Simulation summary

DD-RSH-CAM gives B3As2Sb (I-4m2) (+2% biaxial strain in the (001) plane, other dimensions held) a theoretical smallest direct gap of 1.391 eV.
hybrid DFT (HSE06) predicts that tetragonal O3PbTi (P4mm) (under uniaxial strain of +1% in the [100] direction) has a theoretical smallest direct gap of 3.980 eV.
mTASK gives Na2MgZrSe4 (P2/m) (-0.5% biaxial strain in the (010) plane) a theoretical smallest direct gap of 1.702 eV.
DD-r2SCANH gives cubic Ca4Po3Te (Pm-3m) (+3.6% (001) biaxial strain) a theoretical smallest direct gap of 2.754 eV.
GW (G0W0 from r2SCAN) predicts that trigonal S3Se3Sn2Zr (P3m1) has a theoretical smallest direct gap of 2.132 eV.
Experiment gives MgZn2O3 (alloy, P63mc) a band gap of 3.99 eV (film, optical transmission). vdW-DF-C09 predicts that trigonal magnesium zinc oxide MgZn2O3 (P3m1) (P = 20 GPa) has a theoretical smallest direct gap of 1.620 eV.
In experiments on IKO3 (P1), the optical gap is 4.02 eV (single crystal, 298 K, optical absorption edge). vdW-DF3-opt2 gives hexagonal IKO3 (P63) a theoretical smallest direct gap of 4.040 eV.
hybrid DFT (HSE06) gives rhombohedral Cd5SSeTe3 (R3m) a theoretical smallest direct gap of 0.995 eV.
B1WC predicts that orthorhombic B2NP (Pmn21) (strained +1.8% in shear between [100] and [010]) has a theoretical smallest direct gap of 1.665 eV.
WC predicts that LiMgAs (F-43m) has a theoretical smallest direct gap of 1.639 eV.
DFT (r2SCAN) gives rhombohedral MgSSe4Zn4 (R3m) (P = 4.5 GPa) a theoretical smallest direct gap of 2.246 eV.
hybrid DFT (HSE06) predicts that rhombohedral tin silicide Sn3Si7 (R3m) (remark: doubtful) has a theoretical smallest direct gap of 0.402 eV.
HSEsol predicts that K2InBr5 (C2) has a theoretical smallest direct gap of 3.954 eV.
DFT-PBEsol gives orthorhombic magnesium zinc oxide Mg3ZnO4 (Pmmm) (P = 12 GPa) a theoretical smallest direct gap of 3.905 eV.
HISS predicts that Hf3S4Te2 (C2/m) (+2% biaxial strain in the (100) plane, other dimensions held) (remark: doubtful) has a theoretical smallest direct gap of 0.351 eV.
DFT-PBEsol predicts that Pb2SnS2Te (P-3m1) (remark: doubtful: the gap is so narrow that the bands may be crossed or inverted) has a theoretical smallest direct gap of 0.128 eV.